First-principles data

Crystal; Symmetry; Case; Functional; Remark; Formation energy from the elements [eV/atom]; lab value
Na2PO8Cl; P3; -; MACE-MPA-0 (machine-learned potential); -; -1.22; -
M'-yttrium tantalate; P2/c; started as P2/c; r2SCAN+rVV10; doubtful: it includes the strain energy of another functional's geometry; -3.66; formation enthalpy -2067 kJ/mol (M' monoclinic, powder, 298 K, oxide melt solution calorimetry with literature oxide enthalpies)
TiWO4; I-4m2; -; MS2; -; -2.47; -
PbSrCrBiSe6; F-43m; -; DFT (PBE); -; -0.36; -